Simulation summary

crystal	symmetry	system	measured	theory	calculated E_gap [eV]
AgCuAl2Te4	I-42m	(100) surface, 12.1 Å film	-	HSEsol	1.34
La4AuZn2Al	C2/m	-	-	hybrid DFT (HSE06)	0.00
Ni2Co8Pt	C2/m, No. 12	-	-	HISS	0.00
YbGa2Al2	I4/mmm	(100) surface, 8.3 Å film	-	hybrid DFT (HSE06)	0.00
SrIn2O4	Fd-3m, No. 227	-	SrIn2O4 (tunnel structure, Pnma): band gap = 3.6 eV	DFT (LDA)	1.79
Mg8HfZr3Pb4	I4/mmm, No. 139	-	-	DFT-PBEsol	0.00
ZnInSn	F-43m, No. 216	-	-	hybrid DFT (HSE06)	0.00
TlInB2O6	R-3, No. 148	-	-	PBE0@PBE	3.93
HfTi5Ga6	Immm, No. 71	-	-	hybrid DFT (HSE06)	0.00
Rb2ZrCl4Br2	I4/m, No. 87	(101) surface, d_slab = 11.9 Å	bulk Rb2ZrCl4Br2 (alloy, Fm-3m): optical gap = 3.78 eV (optical band gap)	hybrid DFT (HSE06)	4.58
MoCo3	Pmmn, No. 59	-	-	DFT-PBEsol	0.00
ZrHfTa3Co	I4/mmm, No. 139	-	-	GAM	0.00